Within HSE06, RbTe2O6 (space group C2/m) is found to have a calculated VBM–CBM gap of 1.59 eV.
AlGeTaO6 (space group P42nm) was studied in HSE06, where its calculated VBM–CBM gap equals 3.79 eV.
F9Pb3Sb (space group #129) was studied in HSE06, where its calculated VBM–CBM gap equals 5.55 eV.
Within r2SCAN, BaNb2O6 (space group #99) is found to have a calculated VBM–CBM gap of 2.32 eV. Experimentally, BaNb2O6 (C2221) has a band gap of 3.84 eV (powder, diffuse reflectance).
Within DD-RSH-CAM with spin-orbit coupling, Rh2O3 (space group R-3c) is found to have a calculated VBM–CBM gap of 2.59 eV. When Rh2O3 (R-3c) is measured, the band gap is 1.4 eV (I).
GePo (space group P213) was studied in HSE06, where its calculated VBM–CBM gap equals 0.58 eV.
Within HSE06, LaO4Pa (space group #166) is found to have a calculated VBM–CBM gap of 5.04 eV.
BBe2CuS4 (space group #121) was studied in DD-RSH-CAM with spin-orbit coupling, where its calculated VBM–CBM gap equals 3.92 eV.
GeHgRb2Te6Zn2 (space group #15) was studied in HSE06, where its calculated VBM–CBM gap equals 1.27 eV.
Within HSE06, ordered W0.5Mo0.5S2 (space group #51) is found to have a calculated VBM–CBM gap of 1.46 eV. In experiments on W0.5Mo0.5S2 (alloy, P63/mmc), the band gap is 1.4 eV (photoluminescence at ambient conditions).
Within GW (G0W0@r2SCAN), O4Rb4Sn (space group #2) (start: r²SCAN) is found to have a calculated VBM–CBM gap of 4.73 eV.
Within HSE06, IrSbTh (space group #216) is found to have a calculated VBM–CBM gap of 1.07 eV.
FeMnS2 (space group #164) was studied in r2SCAN, where its calculated VBM–CBM gap equals 0.00 eV.
AgB2KLaNaO6 (space group #14) was studied in r2SCAN, where its calculated VBM–CBM gap equals 2.88 eV.
WSeS (space group Pnnm) was studied in HSE06, where its calculated VBM–CBM gap equals 1.53 eV. Measurements on WSeS (P3m1) find an optical gap of 1.9 eV (film, 1 layer, 0 K, photoluminescence).
Within HSE06, HgZnTe2 (space group I-42d) is found to have a calculated VBM–CBM gap of 1.05 eV.
Au2BiSbSr4 (space group #123) was studied in HSE06, where its calculated VBM–CBM gap equals 0.67 eV.
NaTl2BiF6 (space group C2/c) was studied in HSE06, where its calculated VBM–CBM gap equals 5.26 eV.
Within r2SCAN, hexagonal antiperovskite Ba3BiN is found to have a calculated VBM–CBM gap of 1.13 eV.
K2CdZnP2 (space group Pmm2) was studied in r2SCAN+rVV10, where its calculated VBM–CBM gap equals 0.79 eV.
PbTl2 (space group #164) was studied in r2SCAN, where its calculated VBM–CBM gap equals 0.00 eV. When PbTl2 (phase not stated) is measured, the band gap is 0 eV (a metal, no gap).
Ca3OSi (space group #62) was studied in r2SCAN, where its calculated VBM–CBM gap equals 0.35 eV. When it is measured, the band gap is 0.87 eV (powder, diffuse reflectance).
Within DD-r2SCANH with spin-orbit coupling, O3Y2 (space group #167) is found to have a calculated VBM–CBM gap of 7.18 eV. Experimentally, O3Y2 (cubic, Ia-3) has a band gap of 5.6 eV.
Within r2SCAN, CaGaPt (space group #62) is found to have a calculated VBM–CBM gap of 0.00 eV.
Within HSE06, HfSnO3 (space group R3m) is found to have a calculated VBM–CBM gap of 3.76 eV.
N15Nb5O5Ta2Zr5 (space group #8) was studied in r2SCAN, where its calculated VBM–CBM gap equals 1.55 eV.
CuAu-I Ga0.5Al0.5As was studied in DD-RSH-CAM with spin-orbit coupling, where its calculated VBM–CBM gap equals 1.94 eV.
Within rev-vdW-DF2, SbTe4 (space group #166) is found to have a calculated VBM–CBM gap of 0.00 eV.
AlLaO6SrTi (space group #216) was studied in r2SCAN, where its calculated VBM–CBM gap equals 3.30 eV.
Within HSE06, C10MgSi10 (space group #160) is found to have a calculated VBM–CBM gap of 1.83 eV.
Within HSE06, CaTa2NbON5 (space group P31) is found to have a calculated VBM–CBM gap of 2.92 eV.
Within r2SCAN, C2FePa (space group #129) is found to have a calculated VBM–CBM gap of 0.00 eV.